With LDA, we obtain for a neutral zirconium antisite on the tantalum site (ZrTa) in ZrTa2 (Fd-3m) (24-atom cell, Zr-rich) (remark: doubtful: it includes the strain energy of another functional's geometry) a formation energy E_f of 0.4 eV.
With PET-OMAD-S (machine-learned potential), we obtain for HfPdCuIn (F-43m) a compression modulus of 138 GPa.
With GGA-PBEsol, we obtain for a (100) surface slab of ScNiSn (about 10 Å thick, with In for the outermost Sn) a work function φ of 4.2 eV.
Calculations on a chlorine atom occupying a selenium lattice site (ClSe) (3-fold site) in LaCuSe2 (P2_1/c) (1 in 16) with r²SCAN yield a cell parameter a of 6.755 angstrom, a unit cell dimension b of 7.650 angstrom, a unit-cell edge length c of 7.382 angstrom, an average of the 3 shortest interatomic distances from the doping site of 2.823 angstrom and a per-atom volume change ΔV/V0 of 1.410 %.
Calculations on a neutral Te vacancy (site 6 of 7) in Cd3Zn4Te7 (R3m) (42-atom cell, from the pure elements) with LDA (remark: doubtful: it includes the strain energy of another functional's geometry) yield a formation energy E_f of 2.9 eV.
Calculations on a (10-10) film of Mg2Ir3Sb (about 8 Å thick (on the ordered crystal's own axes)) with HSEsol yield a theoretical band-gap energy of 0.0 eV.
With HLE16, we obtain for Ga2TeSe (P6_3mc) a theoretical smallest direct gap of 1.255 eV. In experiments on GaTe0.5Se0.5 (alloy, monoclinic, C2/m), the band gap is 1.8 eV (nanostructure, photoluminescence).
Calculations on the Nb5Au(100) surface (Cmmm) (6.9 Å film) with vdW-DF3-opt1 yield a work function φ of 4.7 eV.
With r²SCAN, we obtain for Pd2Cu (I4/mmm) a density of states within about 0.2 eV of the Fermi energy of 1.119 states/eV per atom and a mean carrier speed at the Fermi energy of 3.259 10⁵ m/s.
Calculations on Ta2Sn2S7Se (P3m1) with LDA yield a density of states within about 0.4 eV of the Fermi energy of 0.307 states/eV per atom.
With optPBE-vdW, we obtain for Mo substituting for V in A15 V3Ge (Pm-3n) (16.7% Mo) a density of states within about 0.4 eV of the Fermi energy of 1.131 states/eV per atom.
Calculations on a neutral vacant fluorine site (VF) in CsHgAlF6 (P312) (27-atom cell) with GGA-PBEsol (remark: doubtful) yield a theoretical largest gap near EF of 2.057 eV.
With LDA, we obtain for Ca2Y2Au3 (R-3m) a volume per atom of 24 Å³ per atom.
Calculations on a cadmium atom occupying a germanium lattice site (CdGe) in Hf4Co7Ge6 (Im-3m) (1 in 12) with PET-MAD-S 1.6 (machine-learned potential) yield a substitutional energy of 2.1 eV.
With HSEsol, we obtain for cubic cadmium(II) selenide (F-43m) a theoretical largest gap near EF of 1.341 eV and a theoretical HOMO-LUMO energy gap ΔEHL of 1.341 eV. In the lab, CdSe (F-43m) shows a band gap of 1.7 eV (sphalerite, 300 K, direct).
Calculations on a neutral vacant zirconium site (VZr) in Sc2ZrS3 (P6_3/mmc) (36-atom cell) with optPBE-vdW yield a density of states within about 0.4 eV of the Fermi energy of 0.517 states/eV per atom.